Calculated properties

Within DFT-PBEsol, HfCoNi₂Si₄ in Pm (+2% uniaxial strain along [100]) is found to have an average volume per atom of 12.9 Å^3/atom. Mg2CdZn2Te5 in Imm2 (+1.5% biaxial strain in the (010) plane) was studied in PET-MAD-S 1.6+D3(BJ) (machine-learned potential), where its strain energy equals 3.252 meV per atom and its average of the two in-plane principal stresses (tension taken as positive) equals 1.120 GPa. Within DFT-PBEsol, TaWC₂ in R-3m is found to have an average DOS within approximately ±0.2 eV of the Fermi level of 0.389 states/eV per atom and an average vF of 7.215 10⁵ m/s. Zn₄VN₄ in P-43m was studied in PET-OMat-S (machine-learned potential), where its average volume per atom equals 12.0 Å^3/atom. Within PBE+U, AgNiPO₄ in Pnma is found to have a magnetization M of 0.00 μB per atom. Within rev-vdW-DF2, Ga₄TeSe₂S in P3m1 (P3m1 order with 12% unlike pairs) (remark: doubtful: it includes the strain energy of another functional's geometry) is found to have a formation energy from the elements of -0.50 eV per atom. Sn2CGe in P-4m2 was studied in DFT-PBE (remark: without LO-TO splitting), where its top zone-centre optical mode equals 449 cm^-1. Within vdW-DF, TiWO₅ in Amm2 (-3% biaxial strain in the (100) plane) is found to have an average DOS within approximately ±0.2 eV of the Fermi level of 0.099 states/eV per atom. Within PW91, SrFePbBi in I4/mmm (remark: not the ground state) is found to have an average DOS within approximately ±0.2 eV of the Fermi level of 1.042 states/eV per atom, a DOS spin polarization near EF of -32.61 % and a maximum site-projected spin moment of 2.578 μ_B. In experiments on MnO (Fm-3m), the band gap is 3.7 eV. Within DFT-PBE, rock-salt MnO in Fm-3m (remark: not the ground state) is found to have a theoretical VBM–CBM gap of 0.00 eV. Ge2COS in Cc (+1.5% biaxial strain in the (001) plane) was studied in DFT-PBEsol, where its conduction-band effective mass equals 0.37 m_e. When AlN (P63mc) is measured, the volume is 10.43 Å³/atom (diffraction). AlN in F-43m was studied in AM05, where its average volume per atom equals 10.5 Å^3/atom. willemite-II Si₃N₄ (+2% uniaxial strain along [111]) was studied in DFT (LDA), where its strain energy equals 5.723 meV per atom and its uniaxial stress (+ tensile, − compressive) equals 9.876 GPa. In experiments on BaSO4 (Pnma), the volume is 14.44 Å³/atom (diffraction). high-temperature cubic BaSO₄ was studied in DFT-PBE, where its average volume per atom equals 17.1 Å^3/atom. Within DFT-PBE, Ta₃Nb₃C₄N₂ in Pm (+3% uniaxial strain along [001]) is found to have an average volume per atom of 12.2 Å^3/atom. As measured, LiCl (Fm-3m) has an electronic permittivity of 2.7 (table mostly at 300 K) and a refractive index of 1.662 (at 589.3 nm, immersion method). LiCl in P63mc was studied in DFT-PBEsol, where its lowest ω_opt(Γ) (< 0 if imaginary) equals 72.37 cm^-1, its average ε∞ equals 2.540, its mean long-wavelength refractive index equals 1.594 and its extraordinary minus ordinary refractive index equals 0.009.